TbScBr3 (space group Pbam)
functional: r2SCAN+rVV10
volume: 31.9 Å3/atom

BaRuO4 (space group Pnma)
functional: r2SCAN meta-GGA
volume: 16.6 Å3/atom

Ba2TaNbO5N (space group P4/nmm)
functional: r2SCAN meta-GGA
volume: 13.8 Å3/atom

PtSbAs (space group Pca21)
functional: r2SCAN+rVV10
volume: 20.2 Å3/atom

CsAlTe2 (space group I4/mcm)
functional: r2SCAN+rVV10
volume: 36.5 Å3/atom

ZrRu4Ga3 (space group R-3m)
functional: r2SCAN meta-GGA
volume: 14.4 Å3/atom

Fe5CoGa2 (space group P4/mmm)
functional: r2SCAN meta-GGA
volume: 12.1 Å3/atom

SrCa2SiO5 (space group I4/mcm)
functional: GGA-PBEsol
volume: 12.5 Å3/atom

NiSe2O7 (space group P21)
functional: r2SCAN+U+rVV10
volume: 13.9 Å3/atom

SiAsSe (space group Pnna)
functional: HSE06+D3
volume: 23.0 Å3/atom

MnGaN2 (space group P-4m2)
functional: r2SCAN meta-GGA
volume: 11.6 Å3/atom

Hf4Te5 (space group P63/mmc)
functional: r2SCAN+D3
volume: 25.2 Å3/atom

SrSnTe2 (space group Pm)
functional: r2SCAN meta-GGA
volume: 36.4 Å3/atom

NiAlCr4Te8 (space group F-43m)
functional: r2SCAN meta-GGA
volume: 25.8 Å3/atom

cuspidine-type La4Ga2O9
functional: HSE06 hybrid DFT
volume: 16.3 Å3/atom
experimental value: volume 16.34 Å³/atom (diffraction)

GeSb (space group R3m)
functional: r2SCAN meta-GGA
volume: 27.5 Å3/atom

Li31CmPO8Cl15 (space group P4mm)
functional: r2SCAN meta-GGA
volume: 13.8 Å3/atom

TbRuAsO (space group P4/nmm)
functional: r2SCAN meta-GGA
volume: 16.4 Å3/atom
experimental value: volume 16.35 Å³/atom (295 K, diffraction)

RbAcSiO4 (space group Pnma)
functional: r2SCAN meta-GGA
volume: 15.2 Å3/atom

NdAl3C3 (space group R3m)
functional: r2SCAN+rVV10
volume: 13.2 Å3/atom

CsMg2(BF4)5 (space group C2/m)
functional: r2SCAN meta-GGA
volume: 12.9 Å3/atom

TaO(AsO4) (space group Pnma)
functional: r2SCAN meta-GGA
volume: 15.8 Å3/atom

Zr8CuB15 (space group P-6m2), spin-paired calculation
functional: r2SCAN meta-GGA
volume: 10.7 Å3/atom

ZnRe2N4 (space group Pnnm)
functional: r2SCAN meta-GGA
volume: 10.9 Å3/atom

FeGeSi30 (space group P1)
functional: r2SCAN+rVV10
volume: 19.9 Å3/atom

Mg2Si2As3P (space group C2)
functional: r2SCANh
volume: 22.6 Å3/atom

UHf23CO23N16 (space group Pm)
functional: r2SCANh
volume: 14.0 Å3/atom

BaCa3La6Sc4Mg6Ge10H6 (space group P4mm)
functional: r2SCAN meta-GGA
volume: 21.6 Å3/atom

TiMoN2 (space group R-3m)
functional: r2SCAN meta-GGA
volume: 9.7 Å3/atom

Ca6Y4CoNi15GaSi3 (space group P-1)
functional: r2SCAN meta-GGA
volume: 15.5 Å3/atom

Ba2Sc2O5 (space group P4/mmm)
functional: r2SCAN meta-GGA
volume: 15.7 Å3/atom

BaLaPt4 (space group F-43m)
functional: r2SCAN meta-GGA
volume: 20.5 Å3/atom